Within DFT-PBEsol, B2 YZn (Pm-3m) is found to have an e-ph coupling constant of 0.778 and an electron MFP at room temperature of 1.969 nm.
B2 AlIr (P = 2.5 GPa) was studied in DFT (LDA) (remark: doubtful), where its DOS near EF (about ±0.2 eV) equals 0.269 states/eV per atom.
MoW3 (P4/mmm) was studied in CHGNet 0.3.0 (machine-learned potential), where its bulk modulus B0 equals 310 GPa.
Within DFT (LDA), rock salt ZnO is found to have a cell volume per atom of 9.2 Å³/atom. As measured, ZnO (P63mc) has a volume of 11.80 Å³/atom (diffraction).
Ge5Si (P3m1) (+2.25% biaxial strain in the (11-20) plane) was studied in DFT-PBEsol, where its minimum optical phonon frequency ω_min at the Γ point (imaginary modes negative) equals 56.79 cm^-1.
ScGaN2 (P3m1) was studied in DFT-PBEsol, where its cell volume per atom equals 12.8 Å³/atom.
Within DFT-PBEsol, GaBPSb (P3m1) (+3% (0001) biaxial strain) is found to have a length of lattice vector a of 3.854 Å, a unit cell dimension c of 6.229 Å, a calculated density of 4.834 g/cm3, a mean nearest-neighbour distance of 2.178 Å, a minimum distance from Ga to its nearest neighbors of 2.375 Å and a longest Ga–neighbour distance in the first coordination sphere of 2.375 Å.
Within MACE-MPA-0 (machine-learned potential), AlAg3 (Fm-3m) is found to have an enthalpy of formation of -0.04 eV/atom.
cubic TiC (P = 3 GPa) was studied in DFT (LDA), where its DOS near EF (about ±0.2 eV) equals 0.150 states/eV per atom.
TiHf3C4 (Pm-3m) was studied in DFT (r2SCAN), where its DOS near EF (about ±0.4 eV) equals 0.128 states/eV per atom.
Within PET-OMAD-S (machine-learned potential), SnPbSeTe (R3m) is found to have a bulk modulus B0 of 45 GPa.
Within PET-MAD-S 1.6 (machine-learned potential), InScYN3 (P3m1) (remark: without LO-TO splitting) is found to have a highest optical phonon frequency at Γ of 612 cm^-1.
matlockite-type CaFCl (P = 6 GPa) was studied in LDA (VWN), where its calculated band gap equals 5.23 eV.
Within DFT-PBE, gamma-VH2 is found to have a DOS near EF (about ±0.2 eV) of 0.483 states/eV per atom and a Fermi velocity averaged over the Fermi surface of 3.330 10⁵ m/s.
Within GW (G0W0 from PBE), rock-salt CaO (Fm-3m) (at 12 GPa) is found to have a calculated smallest valence-to-conduction band gap at the same k-point of 6.287 eV. In experiments on CaO (Fm-3m) at ambient pressure, the smallest direct gap is 7.08 eV (assigned to Γ though others put the least direct gap at X, at an unstated temperature).
Within DFT (r2SCAN), L10 PdAg is found to have a calculated band gap of 0.00 eV.